Computed values

PET-OMat-S+D3(BJ) (machine-learned potential) run on Sc3InN4 in I4/mmm finished: V/N = 11.6 Å3/atom
PBEsol run on Sr2Nb2O7 in C2/m finished: V/N = 17.6 Å3/atom; vs measured: Sr2Nb2O7 (Cmc21): volume = 13.58 Å³/atom (diffraction)
PBEsol run on GeSiO4 in Cmmm, at 4 GPa finished: V/N = 8.5 Å3/atom
rVV10 run on LuH2Cl in R-3m finished: V/N = 13.6 Å3/atom
MS-B86bl run on NiAs-type PtSn in P63/mmc finished: V/N = 20.1 Å3/atom; vs measured: volume = 19.91 Å³/atom (diffraction)
PBEsol run on BaZrO3 in I4/mcm, -3% biaxial strain in the (001) plane finished: V/N = 14.0 Å3/atom; vs measured: unstrained BaZrO3 (Pm-3m): volume = 14.73 Å³/atom (diffraction)
PET-MAD-S 1.6 (machine-learned potential) run on Li2BaP2 in I4/mmm finished: V/N = 19.9 Å3/atom
r²SCAN run on Cs2CaS2O8 in R-3m finished: V/N = 16.1 Å3/atom